Computed values

Task: estimate the Stillinger-Weber (force field) result for Cd2ZnS3 (Imm2).
Answer: volume per atom 23.0 Å3/atom

Q: What does PBEsol give for zinc-blende BeS (F-43m, No. 216) ([111] axis strained uniaxially by +2.4%)?
A: The unit-cell parameter a is 4.877 Å, the ρ_calc is 2.353 g cm⁻³, the average nearest-neighbor distance ⟨d_NN⟩ is 2.105 Å, the shortest Be–neighbor distance in the first coordination shell is 2.105 Å, the longest Be bond length in the first coordination shell is 2.134 Å and the average transverse strain is -0.387 %.
When unstrained BeS (ZnS type, F-43m) is measured, the density is 2.36 g/cm³. When unstrained BeS (zincblende, F-43m) is measured, a = 4.85 Å (298 K).

Q: What does PBEsol give for GaNi2Sc (Fm-3m, No. 225) (remark: without LO-TO splitting)?
A: The maximum zone-center phonon frequency (no LO-TO splitting) is 278 1/cm.

Task: estimate the PBE result for B1 PbSe (2 GPa).
Answer: volume per atom 28.8 Å3/atom
Measurements on PbSe (Fm-3m) at ambient pressure find a volume of 28.45 Å³/atom (120 K, diffraction).

Q: What does r2SCAN give for CsCl-type ZnLa?
A: The volume per atom is 26.5 Å3/atom.
As measured, it has a volume of 26.37 Å³/atom (diffraction).

Q: What does PBEsol give for L12 Rh3Ti?
A: The stiffness matrix element C44 is 191.6 GPa, the ν (Hill average) is 0.262, the longitudinal sound velocity v_l (polycrystalline) is 6.510 km/s, the speed of sound (shear waves, polycrystal) is 3.700 km/s and the Debye temperature Θ_D from the average sound velocity is 511.7 K.
Measurements on Rh3Ti (Pm-3m) find a Debye temperature of 526 K (calorimetric).

Task: estimate the PET-OMat-S (machine-learned potential) result for half-Heusler SnPtTi.
Answer: heat of formation -0.84 eV/atom

Task: estimate the PBE result for B2 PdCu (Pm-3m) (+1.5% biaxial strain in the (110) plane) (remark: doubtful).
Answer: DOS within ~0.2 eV of E_F 0.674 states/eV per atom and direction-averaged in-plane stress σ_ip (positive for tension) 3.650 GPa

Q: What does r2SCAN give for Ag (Fm-3m)?
A: The volume per atom is 17.3 Å3/atom.
In the lab, it shows a volume of 17.05 Å³/atom (293 K, diffraction).

Task: estimate the PBEsol result for B2 CaPd.
Answer: ρ_calc 5.831 g cm⁻³, average nearest-neighbor distance ⟨d_NN⟩ 3.004 Å, unit-cell parameter a 3.468 Å and mean bond length between the Ca site and its 8 nearest neighbours 3.004 Å
Experimentally, it has a = 3.518 Å (cP2).

Task: estimate the PBEsol result for cristobalite-like BPO4 (3 GPa) (remark: doubtful).
Answer: κ_L along the c axis at 300 K 51.93 W/(m·K)

Task: estimate the PET-OMat-S (machine-learned potential) result for PdAgSn2 (P-3m1).
Answer: stiffness matrix element C44 28.72 GPa, ν (Hill average) 0.404, longitudinal sound velocity v_l (polycrystalline) 3.141 km/s, speed of sound (shear waves, polycrystal) 1.261 km/s and Debye temperature Θ_D from the average sound velocity 150.4 K

Q: What does PBEsol give for Na (Im-3m, No. 229) (6 GPa)?
A: The calculated energy gap is 0.00 eV.
In experiments on Na (bcc, Im-3m) at ambient pressure, the band gap is 0 eV (a metal, no gap).

Task: estimate the RPBE result for anti-NiAs-type NbN.
Answer: volume per atom 11.1 Å3/atom
As measured, it has a volume of 10.55 Å³/atom (diffraction).

Q: What does HSE06@PBE give for GaBP2 (P-4m2) (+3% biaxial strain in the (001) plane, other dimensions held)?
A: The calculated energy gap is 1.37 eV.

Q: What does GFN1-xTB (tight binding) give for 3C-SiC (F-43m) (-2.4% uniaxial strain along [110])?
A: The calculated minimum direct band gap is 3.700 eV.
Experiment gives unstrained SiC (3C, F-43m) a smallest direct gap of 6.0 eV (298 K).

Task: estimate the PBEsol result for rock-salt RbI (2 GPa).
Answer: stiffness matrix element C44 1.48 GPa and ν (Hill average) 0.360
In the lab, RbI (Fm-3m) at ambient pressure shows a Poisson's ratio of 0.303 (isotropic average of measured elastic constants). In the lab, RbI (cubic, Fm-3m) at ambient pressure shows a C44 of 2.79 GPa (single crystal, 260 K).

Q: What does PET-OMAD-S (machine-learned potential) give for ZrHf3N4 (P4/mmm, No. 123)?
A: The bulk modulus is 261 GPa.

Task: estimate the SevenNet-0 (machine-learned potential) result for Ta2VCN2 (P3m1).
Answer: lowest optical phonon frequency at Γ (imaginary shown as negative) 70.01 1/cm

Q: What does PBEsol give for NbTaP2 (P4/mmm, No. 123) (remark: without LO-TO splitting)?
A: The maximum zone-center phonon frequency (no LO-TO splitting) is 356 1/cm.

Task: estimate the AM05 result for BiNiSe (P2_13, No. 198).
Answer: DOS within ~0.4 eV of E_F 0.504 states/eV per atom

Task: estimate the PBEsol result for L12 ScAl3 (Pm-3m) (at 2.5 GPa).
Answer: DOS within ~0.2 eV of E_F 0.304 states/eV per atom, mean Fermi velocity ⟨v_F⟩ 7.609 10⁵ m/s, direction-averaged Drude plasma frequency 5.821 eV and ρ_0λ averaged over transport directions 12.94 10⁻¹⁶ Ω m²

Task: estimate the AM05 result for B2 AlRh (1.5 GPa).
Answer: DOS within ~0.2 eV of E_F 0.258 states/eV per atom, mean Fermi velocity ⟨v_F⟩ 5.801 10⁵ m/s, direction-averaged Drude plasma frequency 4.931 eV and ρ_0λ averaged over transport directions 17.00 10⁻¹⁶ Ω m²

Q: What does PBEsol give for AlAgTe2 (I-42d, No. 122)?
A: The Debye temperature Θ_D from the average sound velocity is 194.1 K.

Task: estimate the PBEsol result for D022 Al3Nb (I4/mmm, No. 139).
Answer: ρ_calc 4.611 g cm⁻³, average nearest-neighbor distance ⟨d_NN⟩ 2.703 Å, unit-cell parameter a 3.823 Å, unit cell dimension c 8.567 Å and mean bond length between the Al site and its 12 nearest neighbours 2.815 Å
Experiment gives it a = 3.832, c = 8.597 Å (D0_22, polycrystal, about 0.9 at.% Ni dissolved, X-ray diffraction). Experiment gives Al3Nb (DO22, I4/mmm) a density of 4.5 g/cm³ (approximate).

Q: What does PBEsol give for B3 BeTe?
A: The bulk modulus is 61 GPa.
As measured, it has a bulk modulus of 66.8 GPa.

Q: What does revPBE+D3(BJ) give for w-BN (P6_3mc, No. 186)?
A: The calculated minimum direct band gap is 8.311 eV.
Measurements on BN (hexagonal (layered), P63/mmc) find a smallest direct gap of 6.42 eV (film, 300 K, photocurrent excitation spectroscopy).

Q: What does LDA give for Zn4Te3Se (P-43m, No. 215)?
A: The orientationally averaged effective hole mass (harmonic average) is 0.177 mₑ, the G_VRH is 26.92 GPa, the modulus of elasticity (Hill average) is 70.21 GPa, the ω_max(Γ) of the simulation cell is 200.7 1/cm, the alloy formation enthalpy from the F-43m parent compounds ZnSe and ZnTe is 17.48 meV atom⁻¹ and the ν (Hill average) is 0.304.

Q: What does GW (G₀W₀@PBE) give for B3 AlAs (+1% [111] uniaxial strain, lateral dimensions fixed)?
A: The calculated energy gap is 2.00 eV.
In the lab, unstrained AlAs (zinc blende, F-43m) shows a band gap of 2.1 eV (photoresponse of surface barrier contact).

Task: estimate the LDA result for AuCu3-type In3Y (Pm-3m, No. 221) (ε_biax = -0.5% in the (001) plane).
Answer: DOS within ~0.2 eV of E_F 0.436 states/eV per atom and mean Fermi velocity ⟨v_F⟩ 7.387 10⁵ m/s

Q: What does PBEsol give for SnIr (P6_3/mmc, No. 194) (constrained to the AuSn lattice)?
A: The magnetization M is 0.01 μ_B/atom.

Task: estimate the PBEsol result for niccolite (NiAs) (ε_biax = +2% in the (11-20) plane).
Answer: out-of-plane strain normal to (11-20) -2.395 %